Calculated properties

tetragonal PtNb₈ (space group I4/mmm, no. 139) by SevenNet-l3i5 (machine-learned potential) => second-order elastic constant C44 6.94 GPa, νH 0.455, isotropic aggregate VP 4.686 km/s, polycrystalline shear wave velocity 1.341 km/s, Debye temperature derived from elastic moduli 173.3 K
orthorhombic Hg₄MgSe₃STe (space group C222₁, no. 20) by MS1 => theoretical band gap Eg 0.00 eV
cubic ZnCoY₂ (space group Fm3̄m, no. 225), (110) surface plane, 9.6 Å film by r²SCAN+rVV10 => WF 3.36 eV
tetragonal ZnRhMg (space group I4mm, no. 107) by r2SCAN meta-GGA => a-axis length 3.131 Å, lattice parameter c 9.118 Å
Cd3ZnSn2O8 (space group Imm2), neutral Zn-on-Cd antisite (4-fold site), 28-atom cell, from the pure elements by r2SCAN meta-GGA => energy of formation -0.43 eV
hexagonal Ni₃PtCo₃ (space group P6₃/m, no. 176), (0001) surface plane, 10.2 Å film by r2SCAN meta-GGA => surface energy per unit area 2.05 J m-2
BaAu11Zn (space group C2/m) by PET-OMat-S (machine-learned potential) => Hill shear modulus 10.82 GPa, Hill-averaged Young's modulus 31.28 GPa, νH 0.446
BeCd3S4 (space group I-42m), (100) surface, 5.6 Å film by HSEsol => ionization potential (IP) 6.34 eV
Y2PdAs2 (space group P63mc) by r²SCAN+D3(BJ) => D(E) averaged from about 0.2 eV below to about 0.2 eV above EF 0.164 states/eV per atom
scheelite-type ZnSrF₄ by r2SCAN meta-GGA => average volume per atom 14.4 Å³ per atom [experimental value: volume = 14.42 Å³/atom (diffraction)]
hexagonal Al₃PdY₃Si₂ (space group P6̄2m, no. 189) by DFT (PBEsol) => second-order elastic constant C33 188.8 GPa, second-order elastic constant C44 97.29 GPa, νH 0.230, isotropic aggregate VP 6.193 km/s, polycrystalline shear wave velocity 3.665 km/s, Debye temperature derived from elastic moduli 453.6 K
hexagonal NiMg₂Si (space group P6₃/mmc, no. 194), (112̄0) surface plane, 8.2 Å film by MS-PBEl => D(E) averaged from about 0.2 eV below to about 0.2 eV above EF 0.257 states/eV per atom
rhombohedral Zn₃Be₂Se₅ (space group R3m, no. 160), (112̄0) surface plane, 3.8 Å film by HSE06 hybrid DFT => surface energy per unit area 0.25 J m-2
tetragonal In₂Sc₃Mg (space group P4/mmm, no. 123), (110) surface plane, 5.0 Å film by SCAN+rVV10 => WF 4.13 eV
AsP₅, neutral V_P center (site 4 of 5) in a sheet, 30-atom cell by BEEF-vdW (remark: doubtful) => ionization potential (IP) 5.54 eV
monoclinic Al₄GaInSb₂As₄ (space group Cm, no. 8) by M06 => theoretical band gap Eg 1.64 eV
orthorhombic Cu₄TeSe₅ (space group Pmmn, no. 59), neutral V_Se center (next to 4 Cu), 40-atom cell, from the pure elements by HSE06 hybrid DFT (remark: doubtful: it includes the strain energy of another functional's geometry) => energy of formation 0.24 eV
rhombohedral Cu₆Pt (space group R3̄m, no. 166), neutral V_Cu center (site 1 of 3), 28-atom cell, Cu-rich by DFT (PBEsol) => energy of formation 1.10 eV
orthorhombic ZrGeSSe₃ (space group Cmc2₁, no. 36) by SG4 => me* 0.47 m_e
monoclinic nickel(II) tungstate (space group C2/m, no. 12), Ga_Ni center (site 2 of 2), 1 in 4 by r2SCAN meta-GGA => substitution energy -0.21 eV
tetragonal AlSc₃Cu₄Sr₄N₄ (space group I4mm, no. 107) by DFT (PBEsol) => bulk modulus 69 GPa
tetragonal Fe₃Ta₂La (space group P4/mmm, no. 123), (101) surface plane, 11.6 Å film by HSE06 hybrid DFT => theoretical band gap Eg 0.00 eV
monoclinic RuLa₂LiO₆ (space group C2/m, no. 12) by PBEsol+DMFT (remark: not the ground state) => largest long-lived d-shell local moment in the paramagnetic state 2.309 μB, largest unscreened (instantaneous) d-shell local moment 2.635 μB
triclinic PtTeSe₄ (space group P1̄, no. 2), 2D slab, 1 layer by PET-OMat-S+D3(BJ) (machine-learned potential) => cleavage energy 0.47 J m-2